Crystal & Space group & System & Theory & Remark & Result & measured \\
\hline
SrInAl$_2$Sb & P3m1, #156 & (11$\bar{2}$0) surface plane, 9.0-Å-thick slab & PBE+D3 & doubtful: it includes the strain energy of another functional's geometry & surface formation energy 0.62 J/m² & - \\
TiSnS$_4$ & P3m1, #156 & neutral oxygen interstitial defect, 24-atom supercell, referenced to the pure elements & MACE-MPA-0+D3(BJ) (machine-learned potential) & - & formation energy E$_f$ -1.19 eV & - \\
Au2AgSn & Cmcm & (001) surface, 12.3 Å film & r2SCAN & - & work function 4.59 eV & - \\
ordered InSe$_{0.5}$S$_{0.5}$ & - & antimony-on-selenium substitution in a sheet, 1/8 substitution & PBEsol & doubtful & conduction band minimum below the vacuum level 5.57 eV & - \\
lonsdaleite Si & - & - & SevenNet-0 (machine-learned potential) & - & cell volume per atom 20.5 Å^3/atom & Si (Fd-3m): volume 20.02 Å³/atom (300 K, diffraction) \\
Sb$_2$Te$_3$ & - & phosphorus-on-tellurium substitution (3-fold site) in a sheet, with 3.7% phosphorus & AM05 & - & work function 5.00 eV & - \\
Cu$_2$Sb & P4/nmm, #129 & (100) surface plane, 5.9-Å-thick slab & vdW-DF2 & - & DOS within ~0.2 eV of E$_F$ 0.576 states/eV per atom & - \\
Sn$_2$Si$_2$SO$_7$ & Cm, #8 & - & r2SCAN & - & cell volume per atom 12.8 Å^3/atom & - \\
rock-salt InN & Fm-3m & (001) surface, 4.7 Å film & r2SCAN & - & surface formation energy 0.98 J/m² & - \\
TlGaTe$_2$ & I4/mcm, #140 & - & LDA & - & calculated minimum vertical band gap 0.440 eV & - \\
scheelite-type YAsO$_4$ & - & (001) surface plane, 8.4-Å-thick slab & PBEsol & - & conduction band minimum below the vacuum level 3.71 eV & - \\
Ge3Si7 & P1 & neutral Si interstitial, 30-atom cell, Ge-rich & PET-OMAD-S (machine-learned potential) & - & formation energy E$_f$ 3.29 eV & - \\